{"formula": "GeSi3O8", "sg": "C2", "case": "neutral Cu interstitial, 24-atom cell", "xc": "PBE+D3", "M_tot per cell [μB]": 1, "maximum site-projected spin moment [μB]": 0.296}
{"formula": "NiCoSi4", "sg": "R-3m", "case": "neutral v_Co defect, supercell size: 24 atoms, reference: pure elements", "xc": "LDA", "remark": "doubtful: it includes the strain energy of another functional's geometry", "formation energy E_f [eV]": 3.13}
{"formula": "Sn3SeTe2", "sg": "P-3m1", "case": "P substituting for Se, under -0.75% of biaxial strain in the (0001) plane ({111} on the underlying cubic axes), 1 in 4", "xc": "PET-OMat-S (machine-learned potential)", "substitution energy [eV]": 0.94}
{"formula": "ZrTiCN", "sg": "P4/mmm", "xc": "r2SCAN+rVV10", "D(E) averaged from about 0.4 eV below to about 0.4 eV above E_F [states/eV per atom]": 0.318}
{"formula": "Ti2N2ClBr", "sg": "Pmm2", "xc": "PET-MAD-S 1.6+D3(BJ) (machine-learned potential)", "enthalpy of formation [eV/atom]": -1.80}
{"formula": "Sn3GeO8", "sg": "Pmm2", "xc": "HSE06@PBE", "computed widest band gap in the vicinity of the Fermi level [eV]": 2.246, "computed occupied-unoccupied gap [eV]": 2.246}
{"formula": "Ag2BrCl", "sg": "P4/mmm", "xc": "r2SCAN+rVV10", "remark": "doubtful: it includes the strain energy of another functional's geometry", "alloy formation enthalpy from the Fm-3m parent compounds AgBr and AgCl [meV atom⁻¹]": 6.892}
{"formula": "(001)-oriented CdCl2 surface", "sg": "Pnnm", "case": "d_slab = 5.8 Å", "xc": "rSCAN", "remark": "doubtful: it includes the strain energy of another functional's geometry", "surface energy [J/m²]": 0.40}
{"formula": "(100)-oriented Pb5Se4Te surface", "sg": "C2/m", "case": "d_slab = 12.6 Å", "xc": "r2SCAN", "electron affinity χ [eV]": 3.84}
{"formula": "PtMoW2Te8", "sg": "Pm", "xc": "r2SCAN+D3(BJ)", "remark": "doubtful: the cell and its end members may not have kept one structure", "alloy formation enthalpy from the P21/m parent compounds WMoTe4 and WPtTe4 [meV atom⁻¹]": 55.00}
{"formula": "(010)-oriented In2ScYN4 surface", "sg": "Cm", "case": "d_slab = 8.3 Å", "xc": "r2SCAN", "remark": "doubtful: it includes the strain energy of another functional's geometry", "surface energy [J/m²]": 2.22}
{"formula": "MoWS2Se2", "sg": "Cm", "case": "2D sheet, 2 ML", "xc": "PBE+D3(BJ)", "remark": "doubtful", "effective mass of electrons [m0]": 0.84}
{"formula": "(110)-oriented AlN surface", "sg": "Fm-3m", "case": "d_slab = 10.0 Å", "xc": "LDA", "computed direct gap E_g,dir [eV]": 1.256, "measured": "AlN (F-43m): smallest direct gap 5.93 eV (film, spectroscopic ellipsometry)"}
{"formula": "(11-20)-oriented ZnMg3Se4 surface", "sg": "R-3m", "case": "d_slab = 3.8 Å", "xc": "PBE+D3(BJ)", "remark": "doubtful: it includes the strain energy of another functional's geometry", "surface energy [J/m²]": 0.69}
{"formula": "(11-20)-oriented In5P4As surface", "sg": "R3m", "case": "d_slab = 8.5 Å", "xc": "PBE", "electron affinity χ [eV]": 4.04}
{"formula": "(010)-oriented MoW3Ta2 surface", "sg": "Cmm2", "case": "d_slab = 9.1 Å", "xc": "optB88-vdW", "D(E) averaged from about 0.2 eV below to about 0.2 eV above E_F [states/eV per atom]": 0.732}